Calculated properties

aluminium arsenide [#136]
functional: GFN1-xTB (tight binding)
volume per atom: 22.9 A^3/atom
expt.: AlAs (F-43m): volume = 22.67 Å³/atom (diffraction)